Simulation summary

With HISS, we obtain for Cd8SbAsP2I4 [P1] a band gap calculated with HISS of 2.02 eV and a calculated HISS minimum direct gap minus fundamental gap of 0.00 eV. Calculations on Cu2MgSiSe2S2 [C2] with HISS yield a band gap calculated with HISS of 3.05 eV and a calculated HISS minimum direct gap minus fundamental gap of 0.00 eV. Calculations on Cu2BeSiS4 [I-4, No. 82] with HISS yield a band gap calculated with HISS of 3.47 eV and a calculated HISS minimum direct gap minus fundamental gap of 0.00 eV. With HISS, we obtain for orthorhombic ZnGeN2 a band gap calculated with HISS of 4.11 eV and a calculated HISS minimum direct gap minus fundamental gap of 0.00 eV. When it is measured, the band gap is 3.2 eV (powder, diffuse reflectance at room temperature). Calculations on ZnBeGe2N4 [I-4, No. 82] with HISS yield a band gap calculated with HISS of 4.72 eV and a calculated HISS minimum direct gap minus fundamental gap of 0.00 eV. Calculations on CuScS2 [P3m1, No. 156] with HISS yield a band gap calculated with HISS of 2.35 eV and a calculated HISS minimum direct gap minus fundamental gap of 0.85 eV. In experiments on it, the band gap is 2.05 eV (powder, diffuse reflection spectroscopy). With HISS, we obtain for ZnAl3GeN5 [P2_1, No. 4] a band gap calculated with HISS of 4.78 eV and a calculated HISS minimum direct gap minus fundamental gap of 0.00 eV. Calculations on BeO [P4_2/mnm, No. 136] with HISS yield a band gap calculated with HISS of 10.26 eV and a calculated HISS minimum direct gap minus fundamental gap of 0.04 eV. When BeO (P63mc) is measured, the band gap is 10.6 eV. With HISS, we obtain for ZnGaAlGeN4 [I-4, No. 82] a band gap calculated with HISS of 4.57 eV and a calculated HISS minimum direct gap minus fundamental gap of 0.00 eV.